Simulation summary

With rVV10, we obtain for tetragonal C5H12Te4 (space group I-4, tetragonal) a bulk modulus of 13 GPa.
With rev-vdW-DF2, we obtain for orthorhombic Lu2S2Te (space group Immm, orthorhombic) an electron effective mass of 0.53 mₑ.
With vdW-DF-cx, we obtain for tetragonal Fe-Zn compound FeZn (space group P4/mmm, tetragonal) a net spin moment of 1.14 μB/atom.
Calculations on Cd3SbI3 (space group Pm) with BLYP yield a formation energy per atom of -0.58 eV per atom.
With DFT (PBEsol), we obtain for tetragonal calcium indium telluride (CaIn2Te4) (space group I422, tetragonal) a mean atomic volume of 32.6 A^3/atom.
With DFT-LDA, we obtain for tetragonal TlNa2PS4 (space group I-42m, tetragonal) (remark: doubtful) an electron effective mass of 0.88 mₑ.
Calculations on trigonal SiSb4Te7 (space group P-3m1, trigonal) with HSE06 hybrid DFT (remark: doubtful: it includes the strain energy of another functional's geometry) yield a formation energy per atom of -0.06 eV per atom.
Calculations on tetragonal La-Y-Mg-Al compound LaYMgAl (space group P4mm, tetragonal) (keeping the LaYAgAl lattice) with HSE06 hybrid DFT (remark: doubtful) yield an average Fermi velocity of 4.061 10⁵ m/s.
With DFT (PBEsol), we obtain for orthorhombic Fe8Zr2SiGe3 (space group Amm2, orthorhombic) (FM spin arrangement) a DOS within ~0.4 eV of EF of 0.926 states/eV per atom, a spin polarization near the Fermi level of -0.51 % and a largest atomic spin magnetic moment of 1.032 μ_B.
With HSE06 hybrid DFT, we obtain for trigonal rubidium magnesium chromium iodide (RbMgCrI6) (space group P312, trigonal) a formation energy per atom of -1.13 eV per atom.
Calculations on Co2Si3Ge (space group Pn-3m) with PBEsol+DMFT yield a largest long-lived d-shell local moment in the paramagnetic state of 0.010 μ_B, a maximum instantaneous local moment of a d shell of 1.276 μ_B and a quasiparticle mass enhancement factor m*/mb of 1.110.
With DFT (PBEsol), we obtain for tetragonal magnesium cadmium zinc telluride (Mg2CdZn2Te5) (space group I-4m2, tetragonal) a formation energy per atom of -0.55 eV per atom.
With TASK, we obtain for monoclinic copper tin chloride (CuSnCl3) (space group Pm, monoclinic) (remark: doubtful) a hole effective mass (harmonic mean over directions) of 1.917 mₑ.
With HISS, we obtain for monoclinic C8H8BrNSe2 (space group P21, monoclinic) a theoretical energy gap of 2.35 eV.
Calculations on orthorhombic niobium vanadium titanium oxide (NbVTi2O8) (space group C222, orthorhombic) (keeping the NbWTi2O8 lattice) with DFT (PBEsol) yield a theoretical energy gap of 0.00 eV.
With PBEsol+DMFT, we obtain for orthorhombic Co-Ni-Fe compound CoNi4Fe3 (space group Cmm2, orthorhombic) a largest long-lived d-shell local moment in the paramagnetic state of 2.057 μ_B and a maximum instantaneous local moment of a d shell of 2.488 μ_B.
Calculations on tetragonal Cr-Rh compound CrRh4 (space group I4/m, tetragonal) with EV93 yield a DOS within ~0.2 eV of EF of 1.052 states/eV per atom, a spin polarization near the Fermi level of 23.31 % and a largest atomic spin magnetic moment of 2.349 μ_B.
With WC, we obtain for monoclinic silver cadmium lead oxide (Ag2CdPbO4) (space group P2/m, monoclinic) a formation energy per atom of -0.71 eV per atom.
With rev-vdW-DF2, we obtain for Zr2VS2Se4 (space group P3m1) a DOS within ~0.2 eV of EF of 0.313 states/eV per atom, a spin polarization near the Fermi level of 64.69 % and a largest atomic spin magnetic moment of 1.232 μ_B.
With r2SCAN meta-GGA, we obtain for monoclinic BiScSb2S3Te3 (space group Pm, monoclinic) (remark: doubtful) a strong optical absorption onset E_onset at 10 μm⁻¹ of 1.524 eV.
Calculations on monoclinic Y-Co-Ir-Ni compound Y2CoIr2Ni (space group C2/m, monoclinic) with r2SCAN meta-GGA yield a DOS within ~0.2 eV of EF of 0.864 states/eV per atom.
With SCAN+rVV10, we obtain for rhombohedral cobalt nickel silicide (CoNi2Si4) (space group R-3m, rhombohedral) (keeping the PtNi2Si4 lattice) a theoretical energy gap of 0.00 eV.
Calculations on monoclinic AsSeI (space group C2/m, monoclinic) with DFT-LDA yield a theoretical energy gap of 0.88 eV.
Calculations on monoclinic Al2Se3S2 (space group Cm, monoclinic) with mTASK yield a hole effective mass (harmonic mean over directions) of 1.537 mₑ.
Calculations on Be4ZnS5 (space group I-4m2) with PET-OMat-S+D3(BJ) (machine-learned potential) yield a min. optical phonon freq. at Γ (imag. as negative) of 93.07 cm⁻¹.
With HSE06 hybrid DFT, we obtain for HgBH5 (space group C2/c) an average of the 2 shortest interatomic distances from the Hg site of 1.799 angstrom.
With DFT (PBEsol), we obtain for BaMg2Si2O7 (space group C2/c) (-1% uniaxial strain along [100]) a theoretical minimum direct band gap of 4.767 eV.
With HISS, we obtain for trigonal GaInMn2La6S14 (space group P3, trigonal) (FM spin arrangement) a net spin moment of 0.42 μB/atom.
With HSE06+D3(BJ), we obtain for triclinic C7H5Br2NO2 (space group P-1, triclinic) a mean atomic volume of 12.3 A^3/atom. In experiments on it, the volume is 12.35 Å³/atom (293 K, diffraction).
Calculations on tetragonal IrLaSiP (space group P4/nmm, tetragonal) with RPA@r2SCAN yield a formation energy per atom of -1.18 eV per atom.
With DFT-LDA, we obtain for orthorhombic indium monoantimonide (InSb) (space group Pmna, orthorhombic) (uniaxially strained by +1.5% along [001]) a DOS within ~0.4 eV of EF of 0.529 states/eV per atom.
Calculations on Ba2SrWO6 (space group C2/m) (+1.5% biaxial strain in the (010) plane) with r2SCAN+rVV10 yield a theoretical minimum direct band gap of 3.323 eV.